rhombohedral In2Al5P4As3 in R3m
functional: r²SCAN
calculated width of the largest electronic gap close to EF: 1.087 eV
calculated highest occupied to lowest unoccupied eigenvalue gap: 1.087 eV

CaNi2Zn3 in P6/mmm, Fe substituting for Ni, 1 in 12
functional: MACE-MPA-0 (machine-learned potential)
substitution energy: 1.06 eV

tetragonal Sc2InAlN4 (110) surface in P4/mmm, 11.1 Å film
functional: r²SCAN
calculated Eg^dir: 0.815 eV

cubic ZrB12 in Fm-3m
functional: GGA-PBEsol
V/N: 7.7 Å^3/atom
observed: volume 7.82 Å³/atom (293 K, diffraction)

monoclinic Hf2TiGeO8 in P2, neutral Ge-on-Hf antisite defect (Ge_Hf) (site 2 of 2), 36-atom cell, from the pure elements
functional: SCAN+rVV10
remark: doubtful: it includes the strain energy of another functional's geometry
E_form: 6.62 eV

Bi2Al4O9 in Pbam
functional: HSEsol
calculated width of the largest electronic gap close to EF: 4.050 eV
calculated highest occupied to lowest unoccupied eigenvalue gap: 4.050 eV

rhombohedral Zr3O2 (10-11) surface in R-3c, 6.9 Å film
functional: MS-PBEl
work function Φ: 2.76 eV

orthorhombic IrSi (010) surface, 9.7 Å film
functional: DFT-LDA
remark: doubtful: it includes the strain energy of another functional's geometry
surface energy σ: 2.40 J/m^2

monoclinic Hf4S5Se2Te in Cm, As-on-S substitution (As_S) (site 2 of 5), 1 in 20
functional: r2SCAN+D3(BJ)
lattice constant a: 25.37 Å
lattice parameter b: 3.682 Å
unit cell dimension c: 6.404 Å
mean distance between the dopant and its 3 nearest neighbours: 2.595 Å
volume change per atom: 0.134 %

Mg2Pd2In3 in C2/m
functional: r²SCAN
minimum distance between any two atoms: 2.678 Å

In5AlP5As in Pm, Zn substituting for In (site 1 of 5), 1 in 20
functional: r²SCAN
lattice constant a: 7.156 Å
lattice parameter b: 4.124 Å
unit cell dimension c: 10.14 Å
mean distance between the dopant and its 4 nearest neighbours: 2.439 Å
volume change per atom: -1.060 %

monoclinic HfTi2CrC4 (010) surface in C2/m, 4.6 Å film
functional: r²SCAN
average distance from each atom to its closest neighbor: 1.997 Å
separation of the film's two opposite outermost atomic planes: 3.236 Å
minimum distance between any two atoms: 1.843 Å